MgCdS<sub>2</sub> (space group P3m1); HSE06; theoretical band gap E<sub>g</sub>: 2.96 eV
In2Te3 (space group R-3m); PBE+D4; theoretical band gap E<sub>g</sub>: 0.00 eV; vs lab value: In2Te3 (F-43m): band gap = 1.2 eV
CsCl-type ruthenium aluminide, (110) surface plane, t<sub>film</sub> = 4.2 Å; PBEsol; theoretical band gap E<sub>g</sub>: 0.00 eV; vs lab value: bulk RuAl (Pm-3m): band gap = 0 eV (metallic, no gap)
Al3SbAs2 (space group Cmc21); PBE0@PBE; theoretical band gap E<sub>g</sub>: 2.72 eV
SnHfGe2 (space group R3m), (11-20) surface, 17.4 Å film; PBE (remark: doubtful: the cells may differ in a second way, such as a distortion that only some of them made, so their differences needn't come from the stated change); theoretical band gap E<sub>g</sub>: 0.00 eV
SnGeSe2 (space group Pmc21); HSEsol; theoretical band gap E<sub>g</sub>: 1.07 eV
Si<sub>2</sub>SnGe (space group P4/mmm), (110) surface plane, t<sub>film</sub> = 5.4 Å; r²SCAN; theoretical band gap E<sub>g</sub>: 0.00 eV
CsI (space group Fm-3m); HSE06; theoretical band gap E<sub>g</sub>: 5.02 eV; vs lab value: CsI (Pm-3m): band gap = 6.37 eV
boron nitride (BN) (space group F-43m), (110) surface plane, t<sub>film</sub> = 7.6 Å; vdW-DF-cx; theoretical band gap E<sub>g</sub>: 2.48 eV; vs lab value: bulk BN (zincblende, F-43m): band gap = 6.4 eV (300 K)
Ti<sub>2</sub>MnCo (space group P4/mmm), (110) surface plane, t<sub>film</sub> = 6.3 Å; PBE; theoretical band gap E<sub>g</sub>: 0.00 eV
Sc2AlInN4 (space group Pmm2); HSE06; theoretical band gap E<sub>g</sub>: 2.41 eV
Ga2AlAsSb2 (space group Imm2), (100) surface, 6.4 Å film; SCAN; theoretical band gap E<sub>g</sub>: 0.15 eV
ScInN<sub>2</sub> (space group P4/mmm); r²SCAN; theoretical band gap E<sub>g</sub>: 1.09 eV
CsRbO<sub>2</sub> (space group Imm2); PBE+D3(BJ); theoretical band gap E<sub>g</sub>: 1.77 eV
Ni2MgSn (space group Fm-3m), (110) surface, 6.5 Å film; PBE+rVV10L; theoretical band gap E<sub>g</sub>: 0.00 eV
Ti<sub>3</sub>CuAl<sub>2</sub> (space group P2/m), (001) surface plane, t<sub>film</sub> = 20.4 Å; LDA; theoretical band gap E<sub>g</sub>: 0.00 eV
L12 Au<sub>3</sub>Li, (111) surface plane, t<sub>film</sub> = 11.5 Å; PBE; theoretical band gap E<sub>g</sub>: 0.00 eV
Al<sub>4</sub>Sb<sub>3</sub>As (space group P-43m); r²SCAN; theoretical band gap E<sub>g</sub>: 1.13 eV
silica (SiO<sub>2</sub>) (space group I4<sub>1</sub>/amd), (100) surface plane, t<sub>film</sub> = 5.3 Å; GLLB-SC; theoretical band gap E<sub>g</sub>: 7.74 eV; vs lab value: bulk SiO2 (amorphous): band gap = 8.9 eV (approximate)
Ca<sub>4</sub>PAsI<sub>2</sub> (space group C2/m), (010) surface plane, t<sub>film</sub> = 4.4 Å; HSE06@PBE; theoretical band gap E<sub>g</sub>: 2.19 eV
Hf<sub>2</sub>SSe<sub>3</sub> (space group P-3m1); PBE+D3(BJ); theoretical band gap E<sub>g</sub>: 0.34 eV; vs lab value: Hf2SSe3 (alloy, P-3m1): band gap = 1.35 eV (300 K, optical absorption edge)
Ba<sub>3</sub>In<sub>2</sub>O<sub>6</sub> (space group I4/mmm); PBEsol; theoretical band gap E<sub>g</sub>: 0.95 eV; vs lab value: band gap = 2.8 eV (tetragonal, powder)
gallium phosphide (GaP), (110) surface plane, t<sub>film</sub> = 9.7 Å; PBEsol; theoretical band gap E<sub>g</sub>: 0.90 eV; vs lab value: bulk GaP (F-43m): band gap = 2.24 eV (300 K)
Cr<sub>3</sub>TaCN<sub>3</sub> (space group P3m1); PBE; theoretical band gap E<sub>g</sub>: 0.00 eV